First-principles data

GLLB-SC predicts that 2H β-GaSe has a theoretical lowest direct bandgap of 1.585 eV. When it is measured, the smallest direct gap is 1.97 eV (powder, diffuse reflectance).

HSEsol gives the (100) facet of TiO$_2$(B) (11.7 Å film) a theoretical lowest direct bandgap of 4.580 eV. When bulk TiO2 (anatase, I41/amd) is measured, the smallest direct gap is 3.98 eV (experiment quoted from earlier work).